DFT results

PBE predicts that YbScSi2 (Amm2) has a bulk modulus B0 of 74 GPa.
r2SCAN gives Cd2MgSe3 (P3m1) (uniaxially strained by +4.5% along [1-100]) an effective mass of electrons of 0.13 m0.
PBE predicts that Ba2TiSnO6 (P4/mmm) (remark: doubtful) has a hole effective mass (harmonic mean over directions) of 1.277 m0.
PBEsol gives Fe6CoPdNi2 (P4mm) a total magnetic moment per atom of 1.89 Bohr magnetons per atom.
r2SCAN gives Sc3TiN4 (Pm-3m) (uniaxially strained by +3% along [111]) a strain energy of 13.23 meV atom⁻¹ and an applied uniaxial stress (σ > 0 for tension) of 13.12 GPa.
CHGNet 0.3.0 (machine-learned potential) predicts that Nb3CrN4 (Imm2) (-1.5% (010) biaxial strain) has a strain energy of 7.885 meV atom⁻¹ and an average in-plane stress (tensile positive) of -8.292 GPa.
PBE+U gives Cs3CoBr5 (I4/mcm) a calculated band gap of 2.83 eV.
SevenNet-l3i5 (machine-learned potential) predicts that SnSrTiZrO6 (F-43m) has an E_f of -2.70 eV atom⁻¹.
PBEsol predicts that calcium stannate (R-3) (uniaxially strained by +0.5% along [0001]) (remark: without LO-TO splitting) has a highest-frequency Γ mode without LO–TO splitting of 599 1/cm.
PBE predicts that HgSiN2 (P3m1) ((11-20)-plane biaxial strain: +2.4%, cell clamped out of plane) has an average in-plane stress (tensile positive) of 7.088 GPa.
PBE predicts that HfSeO5 (Pnma) has an effective mass of electrons of 0.64 m0.
PET-OMat-S+D3(BJ) (machine-learned potential) gives perite PbBiO2Cl a cell volume per atom of 19.6 Å3/atom. As measured, it has a volume of 19.49 Å³/atom (diffraction).
optB88-vdW gives PbPtS4 (P-3m1) (remark: without LO-TO splitting) a highest-frequency Γ mode without LO–TO splitting of 305 1/cm.
PET-OMat-S (machine-learned potential) predicts that TaBi2SbO10 (P4mm) (at 1.5 GPa) has a cell volume per atom of 20.8 Å3/atom.
SevenNet-0 (machine-learned potential) predicts that BiFe2SbO6 (Cm) (+2% biaxial strain in the (100) plane, other dimensions held) has a strain energy of 4.697 meV atom⁻¹ and an average in-plane stress (tensile positive) of 2.569 GPa.
PBE gives Li2InPb (Fm-3m) a bulk modulus B0 of 33 GPa.